Calculated properties

At the DFT-r2SCAN level, Tl2SiSe3 (P-1) ((001) plane strained biaxially by -1.6%) shows a strain-induced change in total energy of 1.660 meV/atom and an average in-plane normal stress (+ tensile, − compressive) of -0.546 GPa.

According to DFT-HSE06, CuPS (Pmn2_1) (remark: without LO-TO splitting) has a highest Γ-point phonon frequency of 537 cm^-1.

At the DFT-HSE06 level, BaAs3 (C2/m) ((001) plane strained biaxially by -0.8%) shows an average DOS within approximately ±0.2 eV of the Fermi level of 0.019 states/eV per atom, a strain-induced change in total energy of 0.929 meV/atom and an average in-plane normal stress (+ tensile, − compressive) of -0.661 GPa.

According to SCAN, AgLaMg4 (P4/mmm) has a formation energy per atom of -0.1 eV/atom.

At the PET-OMat-S+D3(BJ) (machine-learned potential) level, ordered In0.75Al0.25Bi (P-43m) (remark: metallic, and in good metals electrons carry most of the heat; the lattice part leaves out scattering by electrons, so may be too high) shows a mean phonon thermal conductivity κph at a temperature of 300 K of 2.841 W m-1 K-1 and a directionally averaged lattice thermal conductivity at 300 K without isotope scattering of 2.842 W m-1 K-1.

According to DD-r²SCANH, CdSr2Sb2 (Cmc2_1) (at the lattice parameters of Sr2MgSb2) has a calculated direct band gap of 1.424 eV.

According to DFT-HSE06, BeCs4As2 (R-3m) has a calculated band gap of 1.5 eV.

According to DFT (LDA), RuMn3Sc2Si4 (C222) has an average DOS within approximately ±0.4 eV of the Fermi level of 0.732 states/eV per atom, a spin polarization near the Fermi level of -3.53 % and a maximum atom-resolved spin moment of 2.246 Bohr magnetons.

According to DFT-r2SCAN, MgBa2B2O6 (R-3m) has an a of 5.352 Å, a c of 16.57 Å, a mass per unit volume of 5.050 g/cm^3 and a ⟨dNN⟩ of 1.698 Å. Experiment gives it a = 5.343, c = 16.52 Å (X-ray diffraction).

At the DFT-PBEsol level, Fe2Si (P-3m1) shows an a of 3.883 Å, a c of 4.776 Å, a mass per unit volume of 7.443 g/cm^3 and a ⟨dNN⟩ of 2.358 Å. As measured, Fe2Si (P-3m1) has a = 3.978, c = 5.069 Å (single crystal, single-crystal X-ray diffraction). As measured, Fe2Si (phase not stated) has a density of 7 g/cm³.

According to DFT-PBEsol, AuCuInGaTe3Se (P1) has a bulk modulus K of 55 GPa.

At the r²SCAN+rVV10 level, Zn3BeS2Se2 (R3m) (remark: doubtful: it includes the strain energy of another functional's geometry) shows a formation energy per atom of -0.9 eV/atom.

According to rigid-ion Morse (force field), ordered Sr0.75Ca0.25O (Cmmm) has a bulk modulus K of 84 GPa.

At the DFT-HSE06 level, NiGe2 (Pnnm) shows a softest optical mode frequency at q = 0 (negative if unstable) of 63.74 cm^-1.

According to DFT-r2SCAN, ordered In0.5Al0.5MoO4 (P-3m1) ((0001) plane strained biaxially by -0.5%) has a softest optical mode frequency at q = 0 (negative if unstable) of -40.94 cm^-1, a ⟨ε∞⟩ of 3.493, a directionally averaged long-wavelength refractive index of 1.869 and a birefringence Δn (ne − no) of -0.086.

According to optB88-vdW, CuLuO2 (P6_3/mmc) ((10-10) plane strained biaxially by -0.5%) has a strain-induced change in total energy of 0.582 meV/atom and an average in-plane normal stress (+ tensile, − compressive) of -1.286 GPa.

At the DFT-r2SCAN level, V2SiO5 (I4_1/amd) (-1.5% [001] uniaxial strain) shows a maximum atom-resolved spin moment of 1.674 Bohr magnetons, a strain-induced change in total energy of 1.488 meV/atom and an applied uniaxial stress (σ > 0 for tension) of -2.821 GPa.

According to DFT-HSE06, SiC (carborundum) (Imm2) ((100) plane strained biaxially by +1.6%) has a calculated band gap of 1.3 eV. As measured, unstrained SiC (3C) has a band gap of 2.3 eV (indirect; same value listed for 0 K and room temperature).

At the DFT-HSE06 level, Sc2HfO (Cmmm) shows a calculated band gap of 0.0 eV.

According to r²SCAN+D4, Sr2SI2 (P-3m1) has a cell volume per atom of 38 Å3/atom.

At the DFT-PBEsol level, Fr2Tl2I3Br (Pm) (-2% uniaxial strain along [001]) (remark: without LO-TO splitting) shows a highest Γ-point phonon frequency of 73 cm^-1.

According to TPSS, SrO2 (Cmcm) (remark: doubtful: it includes the strain energy of another functional's geometry) has a relative energy vs. the C2/c polymorph of 28.29 meV/atom.

At the DFT-r2SCAN level, Bi2Mg2Ca (P-3m1) ((0001) plane strained biaxially by +1.5%) shows an ε⊥ (normal to the (0001) plane) of -0.869 %.

According to DFT-HSE06, NaLiSe (F-43m) has a calculated band gap of 3.5 eV.

At the DFT-r2SCAN level, InHf4C2Se (P-6m2) shows an electron-phonon resistivity at 300 K of 15 micro-ohm cm.

At the HISS+SOC level, SnGe7Si4 (P1) (+1.6% biaxial strain in the (001) plane, other dimensions held) shows a calculated band gap of 0.9 eV.

According to Stillinger-Weber (force field), Cd7HgSe8 (P3m1) has a softest optical mode frequency at q = 0 (negative if unstable) of 24.21 cm^-1.

According to r²SCAN+D3(BJ), SnSTe (P6_3mc) (+1% [1-100] uniaxial strain) has an average transverse strain of -0.362 %.

At the DFT-r2SCAN level, TiSiC2 (R3m) ((0001) plane strained biaxially by -1%) shows a calculated band gap of 1.2 eV.

According to DFT-HSE06, ZnHg2SeTe2 (Imm2) (at 6 GPa) has a calculated band gap of 0.7 eV.

According to SevenNet-l3i5 (machine-learned potential), NbScSr2O6 (R-3) has a formation energy per atom of -3.1 eV/atom.

At the r²SCAN+D3(BJ) level, AgNa3Cl3Br (Pm-3m) shows a calculated band gap of 2.3 eV.